{"formula": "Na4O(O2)", "sg": "Pmna", "xc": "GGA-PBE", "computed smallest direct gap [eV]": 1.85}
{"formula": "Tl2PbO2", "sg": "Cmcm", "xc": "r2SCAN+rVV10", "computed smallest direct gap [eV]": 1.21}
{"formula": "KNaSO4", "sg": "P3m1", "xc": "HSE", "computed smallest direct gap [eV]": 6.98, "calculated density [g/cc]": 2.64, "decomposition energy (negative if stable) [meV atom⁻¹]": 15}
{"formula": "SnTeS4", "sg": "P-3m1", "xc": "r2SCAN+rVV10", "computed smallest direct gap [eV]": 1.02}
{"formula": "tungstic oxide", "sg": "P21/c", "xc": "r²SCAN", "computed smallest direct gap [eV]": 2.23, "lab value": "WO3 (monoclinic, P21/c): band gap 2.8 eV"}
{"formula": "(P4S4)(NH3)2", "sg": "P1", "xc": "HSE", "computed smallest direct gap [eV]": 3.44}
{"formula": "TlPt2S3", "sg": "P-3m1", "xc": "HSE", "computed smallest direct gap [eV]": 1.34}
{"formula": "Li4Ba3Sb4", "sg": "Immm", "xc": "HSE", "computed smallest direct gap [eV]": 0.31}
{"formula": "Sr3MgCoO6", "sg": "Cmcm", "xc": "r2SCAN+U", "computed smallest direct gap [eV]": 0.86}
{"formula": "Al2SiO2N2", "sg": "P2/m", "xc": "HSE", "computed smallest direct gap [eV]": 5.37, "lab value": "Al2SiO2N2 (beta-sialon, P63/m): band gap 5.0 eV (ceramic)"}
{"formula": "USeS", "sg": "P4/nmm", "xc": "r²SCAN", "computed smallest direct gap [eV]": 0.36}
{"formula": "Li5Ca2Zr3N7", "sg": "R3m", "xc": "HSE", "computed smallest direct gap [eV]": 1.17}
{"formula": "Rb4GeO4", "sg": "P21/c", "xc": "r²SCAN", "computed smallest direct gap [eV]": 3.35}
{"formula": "Ba2OICl", "sg": "C2/m", "xc": "HSE", "computed smallest direct gap [eV]": 4.62}
{"formula": "Ba4Lu2Ti2O11", "sg": "R-3m", "xc": "HSE", "computed smallest direct gap [eV]": 5.48, "calculated density [g/cc]": 6.27}
{"formula": "defect chalcopyrite zinc gallium sulfide", "xc": "HSE", "computed smallest direct gap [eV]": 3.54}
{"formula": "CuSnF7", "sg": "I4mm", "xc": "r²SCAN", "computed smallest direct gap [eV]": 1.24}
{"formula": "CsTlGe2Br6", "sg": "Fm-3m", "xc": "HSEsol", "computed smallest direct gap [eV]": 0.69, "computed E_gap with SO coupling [eV]": 0.52, "calculated density [g/cc]": 4.96, "decomposition energy (negative if stable) [meV atom⁻¹]": 29}
{"formula": "KAl2F7", "sg": "I4/mmm", "xc": "HSE", "computed smallest direct gap [eV]": 7.53}
{"formula": "SrCaHf2O6", "sg": "I-42m", "xc": "HSE", "computed smallest direct gap [eV]": 5.84}
{"formula": "LiLaPtSn", "sg": "F-43m", "xc": "GGA-PBE", "computed smallest direct gap [eV]": 0.99}
{"formula": "NaCuZnS2", "sg": "P21/m", "xc": "HSEsol", "computed smallest direct gap [eV]": 1.77, "calculated density [g/cc]": 4.06}
{"formula": "RbCu2P", "sg": "Fd-3m", "xc": "HSEsol", "computed smallest direct gap [eV]": 2.30, "calculated density [g/cc]": 3.35, "decomposition energy (negative if stable) [meV atom⁻¹]": 149}
{"formula": "double perovskite Sr2LuNbO6", "xc": "HSE", "computed smallest direct gap [eV]": 4.88}
{"formula": "SrIn2Ta2O7", "sg": "I4/mmm", "xc": "HSE", "computed smallest direct gap [eV]": 2.86}
{"formula": "Ruddlesden-Popper distrontium titanate", "xc": "r²SCAN", "computed smallest direct gap [eV]": 2.60}
{"formula": "Ca2Fe2VO8", "sg": "P1", "xc": "r²SCAN", "computed smallest direct gap [eV]": 1.12}
{"formula": "Na2BeP2", "sg": "P-421m", "xc": "HSE", "computed smallest direct gap [eV]": 1.82}
{"formula": "AgTeS", "sg": "Cc", "xc": "HSE", "computed smallest direct gap [eV]": 1.79}
{"formula": "potassium hexafluorobromate(V)", "sg": "R-3", "xc": "PBE0", "computed smallest direct gap [eV]": 6.32, "calculated density [g/cc]": 2.36, "decomposition energy (negative if stable) [meV atom⁻¹]": -23}
{"formula": "RaBaPbO4", "sg": "P4/mmm", "xc": "HSE", "computed smallest direct gap [eV]": 2.77}
{"formula": "RbNa2P", "sg": "Fm-3m", "xc": "HSE", "computed smallest direct gap [eV]": 1.60}